DFT results

compound; symmetry; system; functional; remark; E_form [eV per atom]; observed
trigonal Ge3Si2C; P3m1; -; PBEsol; -; 0.35; -
Bi3AsAl4O12; R3m; -; PBE; -; -2.06; -
AlBN2; Cm; -; PET-MAD-S 1.6 (machine-learned potential); -; -1.17; -
tetragonal Ba5Si3; P4/ncc; -; PBE; -; -0.33; formation enthalpy = -339 kJ/mol (give or take 0.054, by Knudsen effusion)
monoclinic Hf3S4Se2; Cm; freestanding sheet, 1 monolayer; MACE-MPA-0+D3(BJ) (machine-learned potential); -; -1.49; -
HfTiSi6O16; C2; -; PBE; doubtful: it includes the strain energy of another functional's geometry; -2.89; -
rhombohedral Zn2CdO3; R3; -; SevenNet-0 (machine-learned potential); -; -1.30; -
willemite-II trisilicon tetranitride; I-43d; -; r²SCAN+rVV10; doubtful: it includes the strain energy of another functional's geometry; -1.30; Si3N4 (β, P63): formation enthalpy = -827.8 kJ/mol
orthorhombic VZrTi2Ge2Si6; C222; -; PBE; doubtful: it includes the strain energy of another functional's geometry; -0.44; -
trigonal Nb6C2N; P312; -; optB88-vdW; -; -0.78; -
tetragonal TiZr2N3; I4/mmm; -; PBEsol; doubtful: it includes the strain energy of another functional's geometry; -1.91; -
monoclinic Mg6SbP2As; C2/m; -; PBEsol; -; -0.40; -
monoclinic PbGeAs2; Cm; -; MACE-MPA-0+D3(BJ) (machine-learned potential); -; 0.15; -
Pt8SiGe3; P4/mmm; -; PBE; -; -0.47; -
monoclinic GeSiO4; P21/c; -; r2SCAN; doubtful: it includes the strain energy of another functional's geometry; -2.36; -
cubic CoMn3; Pm-3m; -; PET-OMat-S (machine-learned potential); -; -0.08; -